Calculated properties

formula & symmetry & method & remark & magnetic moment per atom [Bohr magnetons per atom] & measured \\
\hline
ilmenite-type NiTiO3 & - & vdW-DF-cx & in its own antiferromagnetic order & 0.00 & saturation moment per atom 0.446 μB (in a saturating field, 1.5 K, pulsed-field magnetisation) \\
Pd2TiIn & Fm-3m & r2SCAN+D3 & - & 0.00 & - \\
MnSn2 & I4/mcm, tetragonal & r2SCAN+D4 & in its own antiferromagnetic order & 0.00 & - \\
A15 Nb3Ir & - & HSE06+D3 & - & 0.00 & - \\
CdCl2-type NiI2 & - & B3LYP & it relaxed far from the starting structure; in its own antiferromagnetic order & 0.00 & - \\
pyrite-type CoSe2 & - & PBE0 & - & 0.33 & - \\
spinel MnFe2O4 & Fd-3m, cubic & r2SCAN0 & - & 0.71 & saturation moment per atom 0.657 μB (spinel) \\
PrNi5 & P6/mmm, hexagonal & PBE & 4f moments left out & 0.25 & - \\
HoIr & Pm-3m, cubic & HSEsol & in its own antiferromagnetic order; 4f moments left out & 0.00 & - \\
C15 HfV2 & - & vdW-DF3-opt2 & - & 0.00 & - \\
gaspéite (NiCO3) & - & HSEsol & in its own antiferromagnetic order & 0.00 & - \\
barringerite (Fe2P) & - & LDA & - & 0.45 & saturation moment per atom 0.98 μB (hexagonal) \\
spinel ZnCr2S4 & Fd-3m, cubic & r2SCAN+rVV10 & - & 0.86 & saturation moment per atom 0.8571 μB (single crystal, in a saturating field, 1.5 K, pulsed-field magnetisation) \\
BaGd2ZnO5 & Pnma, orthorhombic & PBE & - & 0.00 & - \\
Y2Fe14B & P4_2/mnm, tetragonal & MS2 & - & 1.86 & saturation moment per atom 1.79 μB (tetragonal R2Fe14B, 77 K) \\
NiTa2O6 & P42/mnm & HSE06+D3 & D3 may have made this false; in its own antiferromagnetic order & 0.00 & - \\
C15 LuRh2 & - & rVV10 & - & 0.00 & - \\
CuHg(SeO3)2 & P2_1/c, monoclinic & BEEF-vdW & in its own antiferromagnetic order & 0.00 & - \\
LuMnO3 & P63cm & LDA & in its own antiferromagnetic order & 0.00 & - \\
D022 VNi3 & - & BEEF-vdW & - & 0.00 & - \\
cubic Co3O4 & - & r2SCAN+D3 & D3 may have made this false; in its own antiferromagnetic order & 0.00 & - \\
Fe2BP3O12 & P6_3/m, hexagonal & BEEF-vdW & in its own antiferromagnetic order & 0.00 & - \\
cubic Laves phase GdIr2 & - & vdW-DF2 & - & 2.34 & saturation moment per atom 2.28 μB (cubic Laves) \\
pyrite FeS2 & Pa-3, cubic & revPBE+D3 & - & 0.00 & - \\